Calculated properties

Crystal, Space group, Case, observed, Functional, Remark, Result
high-temperature V₃O₅, -, -3% biaxial strain in the (001) plane, -, DFT (PBEsol), -, net magnetization 0.6 μB per atom
trigonal CaZn₂P₂, P3̄m1, +3% biaxial strain in the (10-10) plane, -, MACE-MPA-0+D3(BJ) (machine-learned potential), -, lowest optical-branch frequency at the BZ center (negative for an imaginary mode) 85.61 cm-1
hexagonal NaNbS₂, P6₃/mmc, -1.5% biaxial strain in the (0001) plane, "unstrained NaNbS2 (P63/mmc): a = 3.336, c = 14.52 Å", DFT (PBE), -, a-axis lattice constant 3.371 Å; unit-cell parameter c 14.29 Å; D_calc 4.249 g/cm^3; mean distance to the closest neighbouring atom 2.573 Å; shortest Na nearest-neighbour distance 2.797 Å; longest center-to-vertex distance in the Na coordination polyhedron 2.797 Å
4H-Ge, -, -1.5% biaxial strain in the (0001) plane, unstrained Ge (Fd-3m): highest zone-centre phonon = 301 cm⁻¹ (Raman spectroscopy), DFT (PBE), without LO-TO splitting, highest phonon wavenumber at q = 0 (without LO–TO splitting) 289 cm-1